r²SCAN+U run on Ti3V5O16 (Cm, No. 8) finished: average volume per atom = 10.9 Å^3/atom
r2SCAN run on pyrite-type CuS2 finished: average volume per atom = 16.1 Å^3/atom [measured: volume = 16.17 Å³/atom (diffraction)]
r²SCAN+rVV10 run on ordered Mg0.5Zn0.5Te (P-4m2, No. 115) finished: average volume per atom = 30.7 Å^3/atom
r²SCAN+rVV10 run on BaSn2O2(OH)2 (P21/m) finished: average volume per atom = 16.3 Å^3/atom [measured: BaSn2O2(OH)2 (P21): volume = 16.62 Å³/atom (diffraction)]
r²SCAN+U run on Mg5CoO6 (C2/m, No. 12) finished: average volume per atom = 9.4 Å^3/atom
r²SCAN+U run on W2O4(PO4) (P2_12_12_1, No. 19) finished: average volume per atom = 13.9 Å^3/atom [measured: volume = 13.69 Å³/atom (diffraction)]
r2SCAN run on Cu2ZnSiSe2S2 (Fmm2, No. 42) finished: average volume per atom = 19.4 Å^3/atom
r2SCAN run on BaZnBe2(BO3)2F2 (P-3, No. 147) finished: average volume per atom = 10.1 Å^3/atom
r2SCAN run on kuksite (Pb3Zn3(TeO6)(PO4)2) finished: average volume per atom = 13.8 Å^3/atom [measured: volume = 13.74 Å³/atom (293 K, diffraction)]
r²SCAN+U run on AgCo(SO4)2 (C2/m) finished: average volume per atom = 12.2 Å^3/atom
r²SCAN+U run on rutile NiF2 (P4_2/mnm, No. 136) finished: average volume per atom = 11.1 Å^3/atom [measured: volume = 11.11 Å³/atom (diffraction)]
r²SCAN+U run on CaMn2F6 (P4_2/mnm, No. 136) finished: average volume per atom = 14.0 Å^3/atom
r2SCAN run on YCu3(OH)6Cl3 (P-3m1) finished: average volume per atom = 11.7 Å^3/atom
r2SCAN run on CaCo2Si2 (I4/mmm) finished: average volume per atom = 14.8 Å^3/atom
r2SCAN run on BiAu3O6 (C2/m, No. 12) finished: average volume per atom = 14.6 Å^3/atom
r²SCAN+U run on MnGa4O8 (C2/m, No. 12) finished: average volume per atom = 10.9 Å^3/atom